crystal & space group & system & experiment & theory & remark & result \\
\hline
intermetallic La₅Rh₂Au & Fmmm, no. 69 & Ag atom occupying a Rh lattice site, 1 in 8 & - & OFR2 & - & D(E) averaged from about 0.4 eV below to about 0.4 eV above E_F 1.069 states/eV per atom \\
intermetallic IrRh₂ & I4₁/amd, no. 141 & - & - & WC & - & D(E) averaged from about 0.4 eV below to about 0.4 eV above E_F 1.232 states/eV per atom \\
Sr₂Cu₄GeP₃ & P4̄m2, no. 115 & neutral vacancy on the Sr sublattice, 40-atom cell & - & r²SCAN & - & D(E) averaged from about 0.4 eV below to about 0.4 eV above E_F 0.335 states/eV per atom \\
Ga₆Te₃Se₂S & Cm, no. 8 & neutral vacancy on the Se sublattice (site 2 of 2), 36-atom cell, from the pure elements & - & SevenNet-0+D3(BJ) (machine-learned potential) & - & E_form 2.5 eV \\
Nb₆C₅N & P3̄1m, no. 162 & - & - & PBEsol & - & lowest zone-center optical phonon frequency (negative if imaginary) 178.8 cm⁻¹ \\
lithium barium silver phosphide LiBa₂AgP₂ & P6̄m2, no. 187 & - & - & PBEsol & - & ΔH_f -0.9 eV/atom \\
lead zirconium niobium oxide Pb₂ZrNbO₆ & R3m, no. 160 & Ga atom occupying a Pb lattice site (site 1 of 2), 1 in 8 & - & r²SCAN & - & lattice constant a 5.807 Å; cell length c 14.39 Å; avg. dopant–NN distance (3 neighbors) 2.460 Å; lattice volume change on a per-atom basis -0.523 % \\
titanium copper antimonide Ti₅CuSb₂ & C2/c, no. 15 & neutral Sb on the Cu site, 32-atom cell, from the pure elements & - & PET-MAD-S 1.6 (machine-learned potential) & - & E_form -1.8 eV \\
In₃Al₃P₅As & P1, no. 1 & neutral vacancy on the P sublattice (site 4 of 5), 24-atom cell, from the pure elements & - & MS-B86bl & doubtful: it includes the strain energy of another functional's geometry & E_form 3.2 eV \\
Ga₄AlP₂As₃ & Imm2, no. 44 & Te atom occupying an As lattice site (site 2 of 3), 1 in 15 & - & r²SCAN & doubtful & energy of substitution 1.4 eV \\
intermetallic Ir₄Co & R3̄m, no. 166 & - & - & PET-OMat-S (machine-learned potential) & - & single-crystal elastic constant C44 162.9 GPa; VRH Poisson's ratio 0.237; longitudinal wave velocity of the polycrystalline aggregate 5.254 km/s; speed of sound (shear waves, polycrystal) 3.084 km/s; θ_D from the mean sound velocity 423.3 K \\
intermetallic Ti₂Ru₅Al₃(110) surface & P2/m, no. 10 & 5.5 Å film & - & PBEsol & - & WF 4.0 eV \\
intermetallic RuRhZnSn & F4̄3m, no. 216 & - & - & r²SCAN+rVV10 & - & D(E) averaged from about 0.2 eV below to about 0.2 eV above E_F 0.280 states/eV per atom; average Fermi velocity 8.033 10⁵ m/s \\
sodium cadmium arsenide NaCd₄As₃ & R3̄m, no. 166 & (112̄0) surface plane, 6.7 Å film & - & PET-OMAD-S (machine-learned potential) & - & surface energy γ 0.5 J/m2 \\
intermetallic RhCoZnSn & F4̄3m, no. 216 & - & - & r²SCAN & - & D(E) averaged from about 0.2 eV below to about 0.2 eV above E_F 0.422 states/eV per atom; average Fermi velocity 6.531 10⁵ m/s; spin polarization around the Fermi energy 5.60 %; largest atomic spin magnetic moment 1.215 μB \\
barium lanthanum oxide BaLaO & P4/nmm, no. 129 & Se atom occupying an O lattice site, 1 in 8 & - & HSE06 & doubtful: a reported test of magnetic order or of stability may not show what is said of it & D(E) averaged from about 0.4 eV below to about 0.4 eV above E_F 0.796 states/eV per atom \\
intermetallic TaAu₂Cu & P4/mmm, no. 123 & - & - & r²SCAN & - & D(E) averaged from about 0.2 eV below to about 0.2 eV above E_F 0.504 states/eV per atom; average Fermi velocity 6.757 10⁵ m/s \\
magnesium mercury zinc telluride MgHgZn₂Te₄ & P3m1, no. 156 & neutral Zn on the Hg site, 32-atom cell, from the pure elements & - & HSE06 & doubtful: it includes the strain energy of another functional's geometry & E_form -0.8 eV \\
tetragonal Ag₂HgI₄ & - & neutral vacancy on the I sublattice, 35-atom cell & Ag2HgI4 (I-4): band gap = 2.45 eV (nanostructure, diffuse reflectance) & PBEsol & doubtful: the moment doesn't fit the electron count, so bands are partly filled on this k-mesh & calculated widest band gap in the vicinity of the Fermi level 0.764 eV; calculated HOMO-LUMO energy gap ΔE_HL 0.000 eV \\
TiSnS₃Se & Cm, no. 8 & sheet, 2 layers & - & LDA & doubtful & WF 6.5 eV \\
calcium iridium boride CaIrB & C2/m, no. 12 & (110) surface plane, 10.9 Å film & - & HISS & doubtful: it includes the strain energy of another functional's geometry & surface energy γ 1.2 J/m2 \\
intermetallic RuAl₂(001) surface & I4/mmm, no. 139 & 4.2 Å film & - & revTPSS & - & WF 3.4 eV \\
intermetallic Ni₅Sn(100) surface & Cmmm, no. 65 & 7.3 Å film & - & PBEsol & - & D(E) averaged from about 0.2 eV below to about 0.2 eV above E_F 1.478 states/eV per atom; spin polarization around the Fermi energy -33.97 %; largest atomic spin magnetic moment 0.247 μB \\
In₂CrTeO₈(010) surface & Cmmm, no. 65 & 10.3 Å film & - & r²SCAN+rVV10 & - & largest atomic spin magnetic moment 1.901 μB \\